Crystal, Space group, System, Functional, Result, lab value
ThFe2Si2, I4/mmm, (103) surface, r2SCAN, surface formation energy 1.50 J/m², -
K8Ag8Bi7InCl40, P-1, (112) surface, r2SCAN, surface formation energy 0.12 J/m², -
Ga4SbAs3, No. 215, start: r²SCAN, GW (G0W0 from r2SCAN), computed energy gap 0.90 eV, "GaAs0.75Sb0.25 (alloy, F-43m): band gap = 1.08 eV (film, 300 K, photoemission)"
Sc4TaRu5, P4/mmm, -, r2SCAN+rVV10, ρ 8.98 g/cm³; energy above the convex hull of competing phases 19 meV/atom; cohesive energy per atom 6.48 eV/atom; total DOS at the Fermi energy 0.49 per eV per atom, -
WTaNaO6, No. 74, -, r2SCAN, bulk modulus B 127 GPa, -
Ga4TiO8, C2/m, -, r2SCAN, ρ 5.18 g/cm³; energy above the convex hull of competing phases 5 meV/atom; cohesive energy per atom 5.31 eV/atom, -
Ga3Au6Sr2, No. 167, -, RPBE, *CO adsorption energy ΔE from RPBE -0.19 eV, -
CaLaPd4Si4, P4/mmm, -, r2SCAN, volume 17.9 Å³ per atom, -
Ga2Cd5Se8, No. 119, -, r2SCAN+rVV10, E_f -0.70 eV/atom, -
ZnZr3O(001) surface, No. 63, -, the study of adsorption in HSE06 (starting from r2SCAN's structures), HSE06 ΔE_ads(H) -1.55 eV, -
Nb2Te, No. 12, -, r2SCAN+rVV10, weighted surface energy γ̄ (Wulff shape) 1.02 J/m²; area fraction of the dominant facet family in the Wulff shape 43 %; flatness of the crystal's equilibrium form 1.47; elongation of the Wulff shape 1.4; Wulff shape sphericity Ψ 0.84; 5 nm particle formation energy -0.157 eV/atom, -
Co2P2O7, P21/c, -, r2SCAN+U, computed Eg^dir 3.77 eV, -
Ir3Fe5(221) surface, No. 65, -, r2SCAN, surface formation energy 2.46 J/m², -
NbRuSr2O6(301) surface, No. 87, -, r2SCAN, surface formation energy 1.46 J/m², -
CdCu2SiSeS3, No. 8, -, HSE06, volume 20.2 Å³ per atom, -
anti-CdI2-type Ti2O, P-3m1, -, r2SCAN, magnetic moment per atom 0.00 μB/atom, -
pyrochlore V2Lu2O7, No. 227, -, r2SCAN, rigidity modulus 99 GPa; modulus of elasticity 258 GPa, -
Hg3TeS2, Imm2, -, r2SCAN+rVV10, ρ 7.74 g/cm³; energy above the convex hull of competing phases 46 meV/atom; cohesive energy per atom 1.98 eV/atom; total DOS at the Fermi energy 0.01 per eV per atom, -
Ba2SbH, No. 166, -, r2SCAN+rVV10, E_f -0.92 eV/atom, -
L21 Zn2AuCu, -, compare: structure, PBEsol, GGA-PBEsol atomic volume 13.93 Å³ per atom; PBEsol formation energy -0.157 eV/atom, volume = 14.38 Å³/atom (diffraction)
spinel MgSc2Se4, Fd-3m, (100) surface, r2SCAN+rVV10, semi-local DFT ionization potential (IP) 5.78 eV; CBM depth below vacuum (semi-local functional) 4.28 eV, -
AlTlI4, No. 14, -, r2SCAN+rVV10, volume 41.3 Å³ per atom, -
B1 scandium monosulfide, -, -, r2SCAN, bulk modulus B 107 GPa, -
La16Pd31SnB32C16, I-42m, -, r2SCAN, volume 13.5 Å³ per atom, -